| compound | symmetry | observed | functional | result |
|---|---|---|---|---|
| Ca9Ag | Cmcm | - | PBE | volume 39.1 A^3/atom |
| TlFeO3 | Pnma | - | r2SCAN | total magnetic moment per atom 0.00 μ_B/atom |
| Ba2Cu3O4Cl2 | I4/mmm | - | r2SCAN+rVV10 | density 4.79 g/cm³; signed distance to the hull of all other phases (positive above) 18 meV atom⁻¹; energy of cohesion 4.62 eV/atom |
| Mg3CrS4 | I4/mcm | - | HSE06 | total magnetic moment per atom 0.00 μ_B/atom |
| Cs2HgSiF6 | Fm-3m | - | HSE06 | calculated band gap 5.61 eV |
| cubic perovskite rubidium lead trichloride | Pm-3m | - | r2SCAN with spin-orbit coupling | valley splitting Δ_v of the valence band edge at the r²SCAN level 0.000 meV |
| Gd2ZnIn | Fm-3m | - | PBE | formation enthalpy -0.43 eV/atom |
| Hg5Ga2Ge2Se11 | P1 | - | r2SCAN | density 6.41 g/cm³; signed distance to the hull of all other phases (positive above) 35 meV atom⁻¹; energy of cohesion 2.54 eV/atom |
| Cs2LuCl5 | Cmcm | - | PBE | volume 39.2 A^3/atom |
| Cs2NaTlH6 | Fm-3m | - | PBE0 | calculated direct band gap 2.19 eV; density 4.67 g/cm³ |
| Au2O(PO4) | P-1 | - | r2SCAN+rVV10 | total magnetic moment per atom 0.00 μ_B/atom |
| Ca2PbO4 (dicalcium lead tetraoxide) | Pbam | volume = 13.73 Å³/atom (diffraction) | r2SCAN | volume 13.8 A^3/atom |